DFT results

| crystal | space group | case | theory | remark | result | lab value |
|---|---|---|---|---|---|---|
| wolframite-type NiMoO4 | P2/c | Sb substituting for Ni, 1 in 4 | HSE06 hybrid DFT | doubtful | theoretical widest gap in the density of states around E_F 1.359 eV; theoretical energy separation between the highest filled and lowest empty states 0.169 eV; total magnetization of the cell 5 μ_B; largest local spin magnetic moment μ_spin 1.702 μ_B | undoped NiMoO4 (P2/c): band gap = 1.7 eV (polycrystal, 295 K, optical reflectance edge) |
| alpha-Zn₃V₂O₈ | - | Re_{Zn} (site 2 of 2), 1 in every 6 substituted | DFT (PBEsol) | - | lattice constant a 6.080 Å; unit-cell edge length b 11.59 Å; c lattice constant 8.223 Å; average distance from the dopant site to its 6 nearest neighbors 2.004 Å; change in cell volume per atom 1.060 % | - |
| PdCu₆ | R3̄m, no. 166 | Pt_{Cu} (site 3 of 3), 1 in every 24 substituted | r2SCAN meta-GGA | - | average DOS within approximately ±0.4 eV of the Fermi level 0.305 states/eV per atom | - |
| Rb₂AuCuTe₂ | - | (100)-oriented film, ~8 Å thick, indexed on the ordered crystal's axes | HSE06 hybrid DFT | - | CBM depth below vacuum 1.9 eV | - |